Simulation summary

compound & space group & system & method & remark & result & experiment \\
\hline
HfNi4P2 & P42/mnm, No. 136 & - & LDA & doubtful: it includes the strain energy of another functional's geometry & formation energy per atom -0.88 eV per atom & - \\
GeSc2Sb2Te7 & P3m1, No. 156 & I_Te (site 3 of 7), substituted fraction x = 1/21 & r²SCAN & doubtful: it includes the strain energy of another functional's geometry & ΔE_sub 0.00 eV & - \\
Mn2FeO6 & Cmce & - & LDA & not the ground state; doubtful: it includes the strain energy of another functional's geometry & formation energy per atom -1.75 eV per atom & - \\
MgZnO2 & R-3m & (10-10) surface, 3.5 Å film & PBEsol & - & calculated minimum direct band gap 1.508 eV & MgZnO2 (alloy, P63mc): band gap = 4.5 eV (film) \\
Cd2Zn2Se2TeS & P3m1, No. 156 & V_Zn^{0} (next to 3 S and 1 Se), relative to the pure elements, supercell of 32 atoms & PET-OMat-S (machine-learned potential) & - & energy of formation 2.80 eV & - \\
vanadium dioxide (VO2) & - & (100)-oriented film, ~11 Å thick, outermost O replaced by S & PBE & doubtful & work function Φ 5.59 eV & - \\
La2Sb & I4/mmm, No. 139 & - & r²SCAN & - & lattice parameter a 4.654 angstrom; unit-cell edge length c 18.30 angstrom & a = 4.629, c = 18.098 Å (diffraction) \\
(110)-oriented RuCoAl2 surface & P4/mmm, No. 123 & 4.1 Å thick film & LDA & - & work function Φ 4.96 eV & - \\
Mg3CdZn2O6 & P3m1, No. 156 & - & r²SCAN+D3(BJ) & - & calculated maximum gap around the Fermi energy 1.456 eV; calculated highest occupied to lowest unoccupied eigenvalue gap 1.456 eV & - \\
C15 CaAl2 & Fd-3m & neutral C interstitial, 24-atom cell, Al-rich & PBEsol+D3(BJ) & doubtful: it includes the strain energy of another functional's geometry & energy of formation 1.57 eV & - \\
Ga3PAs2 & P3m1, No. 156 & V_Ga^{0} (next to 1 As and 3 P), +0.5% biaxial strain in the (0001) plane (cubic {111}), 24-atom supercell & PBE & - & mean radial shift ⟨Δr⟩ of the defect's first neighbours (negative if inward) -0.129 angstrom; largest displacement of a host atom 0.298 angstrom & - \\
In2AlN2As & Cm, No. 8 & - & r²SCAN & - & calculated bandgap energy 0.00 eV & - \\
(001)-oriented Mg2LaNi surface & Cmcm, No. 63 & 8.2 Å thick film & r²SCAN & doubtful: it includes the strain energy of another functional's geometry & surface energy per unit area 1.01 J m-2 & - \\
HfSi5N8 & I-4, No. 82 & V_N^{0} (next to 3 Si), calculated in a cell of 28 atoms & revTPSS & - & total magnetization of the cell 1.001 μ_B; largest local spin magnetic moment μ_spin 0.189 μ_B & - \\
lead bromide (PbBr2) & Cmce, No. 64 & atomically thin sheet, 3 monolayers & r²SCAN+rVV10 & - & cleavage energy E_cl 0.16 J m-2 & - \\
B20 CoGe & P213 & (001) surface, 7.0 Å film & LDA & - & work function Φ 4.52 eV & - \\